Ge$_{2}$C$_{3}$ (space group R3m, rhombohedral), isolated sheet, 2 layers | DFT (LDA) | average DOS within approximately ±0.2 eV of the Fermi level: 0.130 states/eV per atom
InGaSSe (space group Cm, monoclinic), isolated sheet, 2 layers | r2SCAN+D3(BJ) | mean nearest-neighbour distance: 2.443 Å | vertical distance between the top and bottom atoms: 13.36 Å | mean spacing of neighbouring layers: 8.178 Å
ZnWO$_{4}$ (space group P2/c, monoclinic), (010) slab, 11.4 Å film | MS2 | calculated E$_{g}$ (direct): 3.297 eV
chalcopyrite ZnSnP$_{2}$, (110) slab, 8.0 Å film | rev-vdW-DF2 | ionization energy: 5.3 eV; vs experiment: ZnSnP2 (I-42d): ionisation energy = 5.2 eV
NbC (space group P6$_{3}$/mmc, hexagonal) | DFT-PBEsol | a: 3.092 Å | unit-cell parameter c: 5.300 Å | crystallographic density D$_{x}$: 7.942 g/cm^3 | mean nearest-neighbour distance: 2.223 Å | average distance from C to its 6 nearest neighbors: 2.223 Å; vs experiment: NbC (Fm-3m): density = 7780 kg/m³ (298 K)
SrGaAl$_{2}$Si (space group P$\bar{3}$m1, trigonal) | DFT-PBE | average DOS within approximately ±0.2 eV of the Fermi level: 0.306 states/eV per atom
ordered CdS$_{0.5}$Se$_{0.5}$ (space group R$\bar{3}$m, rhombohedral), (11$\bar{2}$0) slab, 4.0 Å film | DFT-PBEsol | calculated E$_{gap}$: 1.1 eV
LuScSi$_{2}$O$_{7}$ (space group C2, monoclinic) | DFT-PBE (remark: doubtful: it includes the strain energy of another functional's geometry) | E$_{f}$: -3.1 eV per atom
InScO$_{3}$ (space group P3m1, trigonal), (11$\bar{2}$0) slab, 10.1 Å film | DFT-PBEsol | γ$_{surf}$: 1.5 J/m2
InGaNAs (space group P3m1, trigonal) | DFT (r2SCAN) | average DOS within approximately ±0.2 eV of the Fermi level: 0.261 states/eV per atom
NiAs-type AlP (space group P63/mmc), Te substituting for P, under -0.5% of biaxial strain in the (0001) plane, 1 in 36 | PBE+D4 (remark: doubtful) | average DOS within approximately ±0.4 eV of the Fermi level: 0.151 states/eV per atom
tetragonal SiS$_{2}$ (space group I$\bar{4}$2d, tetragonal), (110) slab, 9.5 Å film | TPSS (remark: doubtful: it includes the strain energy of another functional's geometry) | γ$_{surf}$: 0.5 J/m2
SrMgSe$_{2}$ (space group P4/mmm, tetragonal) | WC | calculated E$_{gap}$: 0.9 eV
gamma-TaNO, (100) slab, 18.6 Å film | MS2 | ionization energy: 6.9 eV
Mo3Fe3N (space group Fd-3m), neutral Mo interstitial, 28-atom cell, from the pure elements | SevenNet-l3i5 (machine-learned potential) (remark: not the ground state) | formation energy: 4.9 eV
4H-ZnS, In$_{\mathrm{Zn}}$ defect (site 1 of 2), 1 in 16 | DFT (r2SCAN) (remark: doubtful: the moment doesn't fit the electron count, so bands are partly filled on this k-mesh) | calculated maximum gap around the Fermi energy: 1.956 eV | calculated energy of the lowest unoccupied state relative to the highest occupied state: 0.000 eV; vs experiment: undoped ZnS (4H, P63mc): band gap = 3.85 eV
In$_{3}$GaTeSe$_{3}$ (space group P3m1, trigonal), Br$_{\mathrm{Te}}$ defect, 1 in 4 | r2SCAN+D3(BJ) | substitutional energy: 0.0 eV
Ca$_{2}$Au$_{2}$Pb (space group P4/mbm, tetragonal), (100) slab, 3.9 Å film | DFT (LDA) (remark: doubtful) | average DOS within approximately ±0.2 eV of the Fermi level: 0.589 states/eV per atom
In2PSb (space group P3m1), (11-20) surface, 6.6 Å film | DFT (r2SCAN) | EA: 4.3 eV
Mg$_{6}$AlB$_{3}$S$_{12}$ (space group Pm, monoclinic) | PET-MAD-S 1.6 (machine-learned potential) | S-wave velocity of the polycrystalline material: 3.484 km s⁻¹ | Debye temperature from elastic constants: 433.7 K
ordered Ge$_{2.5}$Si$_{0.5}$N$_{4}$ (space group I$\bar{4}$, tetragonal), neutral V$_{\mathrm{Ge}}$ defect (site 1 of 2), 28-atom cell, from the pure elements | SevenNet-0 (machine-learned potential) | formation energy: 8.1 eV
Al$_{4}$PAs$_{2}$Sb (space group Pmm2, orthorhombic) | PBEsol+D3(BJ) | mean atomic volume: 23 Å³ per atom
ZrNbN$_{2}$ (space group P$\bar{6}$m2, hexagonal), (11$\bar{2}$0) slab, 4.6 Å film | DFT-PBE | mean nearest-neighbour distance: 2.046 Å | separation of the film's two opposite outermost atomic planes: 3.005 Å | shortest nearest-neighbor distance: 1.982 Å
InAl$_{3}$Sb$_{2}$As$_{2}$ (space group C2, monoclinic), Si$_{\mathrm{Sb}}$ defect, 1 in 8 | DFT-PBEsol | a: 13.33 Å | lattice parameter b: 5.978 Å | unit-cell parameter c: 5.977 Å | average distance from the dopant site to its 4 nearest neighbors: 2.485 Å | relative change in mean atomic volume: -1.437 %
Ga2CO (space group P3m1) | SevenNet-l3i5 (machine-learned potential) | frequency of the lowest Γ-point optical mode (negative values denote imaginary frequencies): 109.9 cm^-1
AuLi$_{3}$ (space group Fm$\bar{3}$m, cubic), Ag$_{\mathrm{Au}}$ defect, 1 in 8 | DFT-PBE | substitutional energy: 1.0 eV
Li$_{6}$ZnCl$_{8}$ (space group Fm$\bar{3}$m, cubic), neutral Cl$_{\mathrm{i}}$ defect, 30-atom cell, from the pure elements | DFT-PBE (remark: doubtful: it includes the strain energy of another functional's geometry) | formation energy: 2.7 eV
PtAl (space group P4/mmm), (110) surface, 6.8 Å film | SevenNet-l3i5 (machine-learned potential) | γ$_{surf}$: 1.1 J/m2
Pt3PdGeSi3 (space group Pm), Al substituting for Si (next to 2 Ge, 1 Pd and 5 Pt), 16.7% Al | DFT-PBE | average DOS within approximately ±0.4 eV of the Fermi level: 0.241 states/eV per atom
ordered Mg$_{0.75}$Zn$_{0.25}$O (space group Pm$\bar{3}$m, cubic) | DFT-PBE | mean atomic volume: 10 Å³ per atom
hexagonal GeO$_{2}$, (0001) slab, 5.8 Å film | PBE+D3(BJ) | γ$_{surf}$: 1.8 J/m2
Li$_{3}$N (space group P6/mmm, hexagonal), Se$_{\mathrm{N}}$ defect, under +1% of biaxial strain in the (0001) plane, 1 in 8 | MACE-MPA-0 (machine-learned potential) | substitutional energy: -0.9 eV